The (11-20) surface of In2Ga2AlAs5 [R3m] (4.1 Å film) was studied in PBEsol, where its computed band gap equals 1.58 eV.
Be<sub>2</sub>ZnCdSe<sub>3</sub>Te [#25] was studied in PBE+D3(BJ), where its computed band gap equals 0.96 eV.
Within PBEsol, a (10-10)-oriented surface of CdCoO<sub>2</sub> [#166] (t<sub>film</sub> = 4.4 Å) is found to have a computed band gap of 0.00 eV.
Experimentally, bulk BP (F-43m) has a band gap of 2.0 eV (300 K). Within PBE, a (10-10)-oriented surface of wurtzite BP [#186] (t<sub>film</sub> = 5.5 Å) is found to have a computed band gap of 0.95 eV.
YSc<sub>2</sub>AlN<sub>4</sub> [#119] was studied in RPBE, where its computed band gap equals 0.39 eV.
Within PBEsol, TaZrCN [#123] is found to have a computed band gap of 0.00 eV.
Experiment gives bulk MoO3 (orthorhombic alpha-MoO3, Pnma) a band gap of 3.2 eV. A 2D sheet of MoO<sub>3</sub>-II (2 monolayers) was studied in HSE06@PBE, where its computed band gap equals 3.28 eV.
Experiment gives bulk CaPd2Ge2 (I4/mmm) a band gap of 0 eV (a metal, no gap). Within PBEsol, the (100) surface of CaPd2Ge2 [I4/mmm] (8.5 Å film) is found to have a computed band gap of 0.00 eV.
Na<sub>2</sub>Ag<sub>2</sub>Sb<sub>4</sub>Se<sub>7</sub>S [#8] was studied in BLYP, where its computed band gap equals 0.00 eV.
Within HSE06@PBE, a (10-10)-oriented surface of KAgBr<sub>2</sub> [#164] (t<sub>film</sub> = 7.3 Å) is found to have a computed band gap of 3.56 eV.
Sr<sub>2</sub>HfZrO<sub>6</sub> [#123] was studied in PBE, where its computed band gap equals 3.49 eV.
Within HSE06@PBE, orthorhombic perovskite NaZnF<sub>3</sub> is found to have a computed band gap of 6.31 eV.
A (001)-oriented surface of ordered Sn<sub>0.5</sub>Ge<sub>0.5</sub>O<sub>2</sub> [#14] (t<sub>film</sub> = 7.4 Å) was studied in HSE06, where its computed band gap equals 2.23 eV.
Experimentally, bulk TiO2 (phase not stated) has a band gap of 3.0 eV (bulk). A (001)-oriented surface of baddeleyite-type TiO<sub>2</sub> [#14] (t<sub>film</sub> = 7.4 Å) was studied in r2SCAN, where its computed band gap equals 3.31 eV.
Within PBE, a (11-20)-oriented surface of HfZr<sub>2</sub>S<sub>6</sub> [#164] (t<sub>film</sub> = 7.0 Å) is found to have a computed band gap of 1.10 eV.
Experiment gives bulk MgO (Fm-3m) a band gap of 8.0 eV (probably optical gap). Within HSE06, a (001)-oriented surface of MgO [#225] (t<sub>film</sub> = 4.3 Å) is found to have a computed band gap of 4.68 eV.